Calculated properties

compound & space group & case & functional & remark & result & measured \\
\hline
Ge$_3$Si$_5$ & P3m1 & (0001)-plane biaxial strain: -0.5% & WC & - & computed direct band gap 0.578 eV & - \\
RbAlPBr & Cc & (100)-plane biaxial strain: +1% & GGA-PBEsol & - & maximum first-shell Rb–neighbour separation r$_{max}$ 3.861 Å; lattice strain perpendicular to the (100) planes -0.931 % & - \\
Mg$_3$ZnSe$_4$ & P4/mmm & - & optB88-vdW & - & average volume per atom 21 A^3/atom & - \\
gallium monosulfide & - & two-dimensional crystal & SevenNet-l3i5 (machine-learned potential) & - & in-plane ⟨Y$_{2D}$⟩ 58.80 N/m & - \\
GeSb$_2$SeTe$_3$ & Imm2 & pressure: 2 GPa & GGA-PBE & - & average volume per atom 30 A^3/atom & - \\
hexagonal diyttrium dioxide sulfide & P$\bar{3}$m1 & (11$\bar{2}$0)-plane biaxial strain: -1% & DFT-LDA & - & reciprocal of the direction-averaged inverse hole effective mass 0.972 m_e & - \\
Ga2PAs & Pmn21 & -2% biaxial strain in the (001) plane & GGA-PBEsol & - & reciprocal of the direction-averaged inverse hole effective mass 0.154 m_e; E(ε) − E(0) 7.147 meV per atom; mean in-plane stress σ$_∥$ (positive = tensile) -2.744 GPa & - \\
Li$_2$CdZnP$_2$ & R3m & (0001)-plane biaxial strain: +1% & GGA-PBEsol & - & E(ε) − E(0) 1.346 meV per atom; mean in-plane stress σ$_∥$ (positive = tensile) 1.365 GPa & - \\
In4AlP3Sb2 & Cm & - & GGA-PBEsol & - & frequency of the lowest Γ-point optical mode (negative values denote imaginary frequencies) 31.37 1/cm & - \\
nickelous iodide & - & two-dimensional crystal & SCAN & not the ground state & conduction band minimum below the vacuum level 4.4 eV & - \\
beta-GaAlO$_3$ & C2/m & - & vdW-DF-C09 & doubtful: it includes the strain energy of another functional's geometry & formation enthalpy -2.6 eV atom⁻¹ & - \\
MgY2NiAg & Cmmm & +4.5% biaxial strain in the (100) plane, other dimensions held & GGA-PBEsol & doubtful & density of states within about 0.2 eV of the Fermi energy 0.806 states/eV per atom & - \\
Hf$_2$NTe & Pmm2 & - & DFT-LDA & - & average volume per atom 17 A^3/atom & - \\
Si$_2$P$_2$O & Cmc2$_1$ & - & GGA-PBE & - & formation enthalpy -0.8 eV atom⁻¹ & - \\
Ga$_3$Al$_5$N$_8$ & P3m1 & P3m1 configuration, 25% heteroatomic pairs & GGA-PBEsol & - & average volume per atom 11 A^3/atom & - \\
tin(IV) oxide & R32 & - & HSEsol & - & computed direct band gap 3.667 eV & SnO2 (P42/mnm): band gap 3.3 eV (powder, diffuse-reflectance absorption edge) \\